Computed values

With DFT-PBE, we obtain for rocksalt YN in Fm-3m, no. 225 (-1.6% uniaxial strain parallel to [110]) (remark: doubtful: the gap is so narrow that the bands may be crossed or inverted) a computed VBM–CBM gap of 0.13 eV. In the lab, unstrained YN (Fm-3m) shows a band gap of 1.5 eV.

Calculations on Sn2Ge2SSe3 in Pm (at 2 GPa) with DFT (LDA) yield a computed min. direct gap of 0.709 eV.

With DFT-PBEsol, we obtain for InScO3 in P63/mmc, no. 194 (ε_biax = +1.5% in the (0001) plane) an out-of-plane strain normal to (0001) of -1.141 %.

Calculations on In4GaP5 in Cm, no. 8 (ε_biax = -1.5% in the (010) plane) with PET-OMat-S+D3(BJ) (machine-learned potential) yield a cell volume per atom of 23.9 Å³/atom.

Calculations on sulvanite-type Cu3TaS4 with WC yield a hole effective mass (harmonic mean over directions) of 0.765 m0.

With WC, we obtain for w-BN in P63mc (remark: doubtful: it includes the strain energy of another functional's geometry) a formation energy of -1.57 eV per atom. In the lab, BN (P63mc) shows a formation enthalpy of -263.2 kJ/mol (powder, 298.15 K, fluorine bomb calorimetry).

With PET-OMAD-S (machine-learned potential), we obtain for SnGe3S4 in Cmmm, no. 65 (remark: without LO-TO splitting) a highest Γ-point phonon frequency of 241 cm-1.

Calculations on CaGa2 in P63/mmc, no. 194 (ε_biax = +2% in the (0001) plane) with optB88-vdW yield a density of states N(E) averaged over approximately E_F ± 0.2 eV of 0.134 states/eV per atom, a strain energy of 6.188 meV per atom and an average in-plane stress (tensile positive) of 2.218 GPa.

Calculations on Pb3ZrTi2O9 in Pm, no. 6 with DFT-PBEsol (remark: without LO-TO splitting) yield a highest Γ-point phonon frequency of 809 cm-1.

With DFT-r2SCAN, we obtain for Ti2Ta2Ru5Al in Amm2, no. 38 (+2% strain along [001], no Poisson relaxation) (remark: doubtful) a density of states N(E) averaged over approximately E_F ± 0.2 eV of 0.314 states/eV per atom.

With EAM (force field), we obtain for TaMg in Pm-3m (remark: without LO-TO splitting) a highest Γ-point phonon frequency of 319 cm-1.

Calculations on Pt7Si4 in Imm2, no. 44 (external pressure of 4 GPa) with optB88-vdW yield a density of states N(E) averaged over approximately E_F ± 0.4 eV of 0.336 states/eV per atom.

Calculations on Ni3Sn2Bi2 in Cm with DFT (LDA) (remark: doubtful: it includes the strain energy of another functional's geometry) yield a formation energy of -0.14 eV per atom.

Calculations on Cd2GeSiO6 in R3, no. 146 (+1.6% uniaxial strain parallel to [0001]) with DFT-r2SCAN yield a strain energy of 1.887 meV per atom and a tension-positive uniaxial stress of 3.493 GPa.

With DFT-PBEsol, we obtain for a 2D form of MoS2 (uniaxial strain of +0.5% parallel to the shortest primitive vector) (remark: doubtful) a hole effective mass (harmonic mean over directions) of 2.931 m0.

With PBE0@PBE, we obtain for InGaAl4N6 in P3m1, no. 156 (external pressure of 7.5 GPa) a computed VBM–CBM gap of 3.39 eV.

With PBE+D3(BJ), we obtain for BaZnAsI in Pmm2, no. 25 a formation energy of -0.81 eV per atom.

With GW (G0W0 from PBEsol), we obtain for SnSiC2 in P3m1, no. 156 (-3% uniaxial strain parallel to [0001]) a computed VBM–CBM gap of 1.37 eV.

Calculations on CrMn2Ni3P3 in Amm2, no. 38 (ε_biax = -3% in the (010) plane) with PET-OMat-S (machine-learned potential) yield a strain energy of 16.79 meV per atom and an average in-plane stress (tensile positive) of -8.241 GPa.

With DFT-PBEsol, we obtain for Fe2CoNi3B6 in Amm2, no. 38 a formation energy of -0.39 eV per atom.

With DFT-PBE, we obtain for Ni in Fm-3m a θ_D from elastic constants of 492.1 K. In experiments on Ni (Fm-3m), the Debye temperature is 450 K (calorimetric, low-temperature limit).

With MACE-MPA-0+D3(BJ) (machine-learned potential), we obtain for TiNbI8 in C2, no. 5 (remark: without LO-TO splitting) a highest Γ-point phonon frequency of 236 cm-1.

With DFT-PBE, we obtain for Mg3Zn2Cd3S8 in Pm, no. 6 an electron band mass of 0.18 m0.

With DFT (LDA), we obtain for MnFe2Pt4Ni5 in Pmm2, no. 25 (ε_biax = -2% in the (100) plane) a density of states N(E) averaged over approximately E_F ± 0.4 eV of 1.036 states/eV per atom, a spin polarisation in the vicinity of the Fermi level of -23.12 %, a largest atomic spin magnetic moment of 2.990 μB, a strain energy of 9.463 meV per atom and an average in-plane stress (tensile positive) of -6.616 GPa.